Computed values

* InB₂N₃ in Fmm2: r2SCAN+rVV10 (remark: doubtful: it includes the strain energy of another functional's geometry) enthalpy of formation -0.41 eV atom⁻¹
* Te₄Se₅ in P1, -0.75% biaxial strain in the (100) plane: DFT-PBEsol longest Te bond length in the first coordination shell 3.264 angstrom, out-of-plane strain normal to (100) 0.802 %
* A7 Sb, +2% biaxial strain in the (0001) plane, other dimensions held: PBE+D3(BJ) total energy per atom referenced to zero strain 9.612 meV atom⁻¹, mean in-plane normal stress in the tension-positive convention 2.447 GPa
* ZrTi3O8 in Immm, +2% biaxial strain in the (001) plane: DFT-r2SCAN longest Zr bond length in the first coordination shell 2.116 angstrom, out-of-plane strain normal to (001) -0.669 %
* ordered Sc₀.₆Al₀.₄N in R3̄m: DFT-PBEsol enthalpy of formation -1.74 eV atom⁻¹
* Ga4PAs2Sb in Cm: DFT-PBEsol min. optical phonon freq. at Γ (imag. as negative) 47.37 cm⁻¹
* 1T-HfSe₂: r2SCAN+D3(BJ) directionally averaged hole effective mass (harmonic mean) 0.326 m0
* ordered Sn₀.₅Ge₀.₅C in Cm: TASK directionally averaged hole effective mass (harmonic mean) 0.354 m0
* Sc₂In₃AlN₆ in Pm, -2% uniaxial strain along [100]: DFT-r2SCAN cell volume per atom 11.5 Å³/atom
* WSSe, sheet, +0.8% biaxial strain in its plane: LAK electron band mass 0.31 m0
* L10 NiCu: DFT-r2SCAN cell volume per atom 10.9 Å³/atom
* HfV₂O₆ in C222, -3% biaxial strain in the (100) plane, other dimensions held: DFT-PBE mean nearest-neighbour (NN) spacing 1.778 angstrom, min. O–1NN distance 1.756 angstrom, longest O bond length in the first coordination shell 1.929 angstrom
* SnSSe in C2/m, +0.5% uniaxial strain along [010]: PBE0@PBE calculated Eg 2.01 eV; vs measured: SnSSe (alloy, P-3m1): band gap = 1.59 eV (nanostructure, diffuse reflectance)
* wurtzite CdTe in P63mc, started as wurtzite: DFT-r2SCAN elastic constant C33 69.98 GPa, elastic constant C44 11.35 GPa, isotropic Poisson ratio (VRH) 0.348, speed of sound (longitudinal, polycrystalline) 3.223 km s⁻¹, polycrystalline shear wave velocity 1.554 km s⁻¹, Debye temperature from elastic wave velocities 158.6 K; vs measured: CdTe (F-43m): longitudinal speed of sound = 3.08 km/s; CdTe (cubic, F-43m): Debye temperature = 162 K (300 K); CdTe (zincblende, F-43m): Poisson's ratio = 0.41, transverse speed of sound = 1.7 km/s (300 K)
* AlZr in P-6m2: DFT-PBE (remark: doubtful) Fermi-surface average of vF 3.395 10⁵ m/s
* Zr2CN in R-3m, -2.25% uniaxial strain along [11-20]: DFT-PBEsol mean density of states in a window of roughly ±0.2 eV centred on EF 0.254 states/eV per atom, Fermi-surface average of vF 8.172 10⁵ m/s, total energy per atom referenced to zero strain 8.685 meV atom⁻¹, longitudinal stress in uniaxial tension (+) or compression (−) -10.03 GPa